Task: estimate the PBE result for Hg3SSe2 (I-4m2).
Answer: second-order elastic constant C44 20.90 GPa, νH 0.359, longitudinal sound velocity vl (polycrystalline) 2.937 km s⁻¹, speed of sound (shear waves, polycrystal) 1.375 km s⁻¹ and Debye temperature from elastic wave velocities 148.8 K

Task: estimate the WC result for half-Heusler CoZrSb.
Answer: calculated minimum vertical band gap 1.732 eV

Q: What does PBE+U give for MnRuGd2O6 (Fm-3m) (lattice fixed to that of La2RuMnO6) (remark: doubtful)?
A: The density of electronic states g(E) within roughly 0.2 eV on either side of the Fermi level is 0.420 states/eV per atom and the spin polarization near EF is -25.23 %.

Q: What does PBE give for Zr5NiPb3 (P63/mcm)?
A: The a-axis lattice constant is 8.777 angstrom and the c-axis length is 5.931 angstrom.

Q: What does PET-OMAD-S (machine-learned potential) give for Zn4InAs3 (P4/mmm)?
A: The K0 is 48 GPa.

Q: What does PBEsol give for Zn3HgS4 (Pm) (P = 4.5 GPa)?
A: The a-axis lattice constant is 6.269 angstrom, the b is 3.775 angstrom, the c-axis length is 6.609 angstrom, the D_calc is 5.574 g cm⁻³ and the average nearest-neighbour interatomic distance is 2.301 angstrom.

Q: What does PBEsol give for Sn3SSe2 (P-3m1)?
A: The a-axis lattice constant is 4.154 angstrom, the c-axis length is 10.16 angstrom, the D_calc is 5.972 g cm⁻³, the average nearest-neighbour interatomic distance is 2.923 angstrom, the shortest Se nearest-neighbour distance is 2.963 angstrom and the longest Se bond length in the first coordination shell is 2.965 angstrom.

Task: estimate the PBEsol result for L12 Pd3La (Pm-3m).
Answer: lowest zone-centre optic mode frequency (negative when imaginary) 100.7 1/cm

Task: estimate the r2SCAN result for Ga2PdLi (Fm-3m) (P = 5 GPa).
Answer: lowest zone-centre optic mode frequency (negative when imaginary) 162.7 1/cm

Task: estimate the PBE result for GaTaCGe (P3m1) (-1% biaxial strain in the (0001) plane).
Answer: a-axis lattice constant 3.315 angstrom, c-axis length 14.51 angstrom, D_calc 8.065 g cm⁻³, average nearest-neighbour interatomic distance 2.214 angstrom, shortest Ga nearest-neighbour distance 1.979 angstrom and longest Ga bond length in the first coordination shell 2.644 angstrom

Task: estimate the PBEsol result for LiRuP (P-62m).
Answer: ΔHf -0.65 eV atom⁻¹

Task: estimate the r2SCAN result for Ga4As3P (P-43m).
Answer: νH 0.231, empirical-model Hv 7.519 GPa, longitudinal sound velocity vl (polycrystalline) 5.324 km s⁻¹, speed of sound (shear waves, polycrystal) 3.149 km s⁻¹ and Debye temperature from elastic wave velocities 370.1 K

Q: What does PBE give for ReWTaAsP2 (Cm)?
A: The density of electronic states g(E) within roughly 0.4 eV on either side of the Fermi level is 0.494 states/eV per atom.

Q: What does PBEsol give for InGaZnO4 (R3m) (-2.4% uniaxial strain along [0001])?
A: The atomic volume is 11.6 Å3/atom.

Task: estimate the PBE result for MnP-type PtGe (Pnma) (-2% uniaxial strain along [010]).
Answer: atomic volume 16.8 Å3/atom
When unstrained PtGe (Pnma) is measured, the volume is 16.14 Å³/atom (diffraction).

Q: What does PBEsol give for SnGe7Pb4 (Cm)?
A: The ΔHf is 0.23 eV atom⁻¹.

Task: estimate the RPBE result for alpha-silicon nitride.
Answer: CBM effective mass 0.70 m_e
When Si3N4 (amorphous) is measured, the electron mass is 0.5 m_e (film, approximate value).

Q: What does PET-OMAD-S (machine-learned potential) give for NbLiS3 (C2/m) (P = 16 GPa)?
A: The ΔH relative to R-3c is -217.3 meV per atom.

Task: estimate the PBEsol result for PbSr (Cmcm) (uniaxial strain ε = +2% along [100]).
Answer: density of electronic states g(E) within roughly 0.2 eV on either side of the Fermi level 0.433 states/eV per atom, mean Fermi speed 4.365 10⁵ m/s, E_strain 1.982 meV per atom and uniaxial stress (+ tensile, − compressive) 0.973 GPa

Q: What does PBE+D3 give for cubic antiperovskite Ca3NAs (lattice fixed to that of Ca3NP)?
A: The lowest zone-centre optic mode frequency (negative when imaginary) is 97.29 1/cm.

Q: What does SevenNet-l3i5 (machine-learned potential) give for sodium bismuth titanate (P4/mmm)?
A: The ΔHf is -2.38 eV atom⁻¹.

Task: estimate the EAM (force field) result for Ni4Pd2PtFe (Pmm2) (-0.5% (010) biaxial strain).
Answer: atomic volume 12.4 Å3/atom

Q: What does PBE give for a two-dimensional crystal of PtZrS2Se2 (+3% in-plane uniaxial strain perpendicular to the shortest lattice vector)?
A: The calculated electronic band gap is 0.56 eV.

Q: What does PBE give for nitinol (P-6m2) (lattice fixed to that of TiCu)?
A: The magnetic moment is 0.00 Bohr magnetons per atom.